DFT results

Compound	Space group	System	Functional	Remark	Highest-frequency Γ mode without LO–TO splitting [1/cm]	observed
Hg3STe2	No. 44	-	r2SCAN	without LO-TO splitting	238	-
MgYZr2C	No. 123	-	PET-OMAD-S (machine-learned potential)	without LO-TO splitting	497	-
Co3PtN	No. 221	(001) plane strained biaxially by +1%	r2SCAN	without LO-TO splitting	637	-
A15 Ta3Au	No. 223	uniaxial strain ε = -0.5% along [001]	r2SCAN	without LO-TO splitting	225	-
Ag2CuSbTe4	I-42m	+2% uniaxial strain along [100]	PET-OMAD-S (machine-learned potential)	without LO-TO splitting	174	-
Li2CdSiSe2STe	No. 8	+2.4% (001) biaxial strain, out-of-plane dimension fixed	PBEsol	without LO-TO splitting	471	-
B2 VFe	-	-	PBEsol	without LO-TO splitting	212	-
PdNi2InSb	No. 156	-	HISS	without LO-TO splitting	281	-
KNaS	No. 194	-	PBEsol	doubtful; without LO-TO splitting	250	-
trigonal BaSi2	-	2 GPa	PET-OMAD-S (machine-learned potential)	without LO-TO splitting	436	BaSi2 (orthorhombic, Pnma): highest zone-centre phonon 486 cm⁻¹ (film, Raman microscopy)
Pb2SnS2Te	P-3m1	-	PBEsol	without LO-TO splitting	216	-
Ga4B2As3Sb3	P3m1	+1.5% biaxial strain in the (0001) plane	N12	without LO-TO splitting	630	-
Ti2PtNiGe2	No. 160	uniaxial strain ε = +2% along [0001]	r2SCAN	without LO-TO splitting	291	-
low quartz (SiO2)	-	-	PBEsol	without LO-TO splitting	1134	highest zone-centre phonon 1157 cm⁻¹ (1.5 K, infrared reflectivity fit)
ScInAl2N4	No. 115	(100) plane strained biaxially by -1.2%	r2SCAN	without LO-TO splitting	767	-
MgRhGa	No. 189	-	PET-MAD-S 1.6 (machine-learned potential)	without LO-TO splitting	267	-
BaLaO	No. 129	-	HSE12s	without LO-TO splitting	379	-
Zr2S3Te	P3m1	on the lattice of Pt2S3Te	r²SCAN+D3(BJ)	without LO-TO splitting	373	-
2H-NbSe2	-	-	GFN1-xTB (tight binding)	without LO-TO splitting	270	-
Ba2Au2Sn	Immm	+3% biaxial strain in the (100) plane, other dimensions held	PBEsol	without LO-TO splitting	92	-
Ti6O	No. 162	(11-20) plane strained biaxially by +2%	PBEsol	without LO-TO splitting	517	-
ScZr3N	No. 221	-	SOGGA11	without LO-TO splitting	449	-
AgRb2VO4	I-42m	at 2.5 GPa	PBEsol	without LO-TO splitting	805	-
Ti2SnC	R3m	on the lattice of Ti2GaC	PBEsol	without LO-TO splitting	689	-